Calculated properties

| Formula | Space group | Functional | Debye temperature from elastic constants [K] | lab value |
|---|---|---|---|---|
| delta-NbN | - | DFT (r2SCAN) | 594.1 | Debye temperature = 363 K (calorimetric, heat capacity) |
| BaSrCuAsO | P-1 | SevenNet-0+D3(BJ) (machine-learned potential) | 235.9 | - |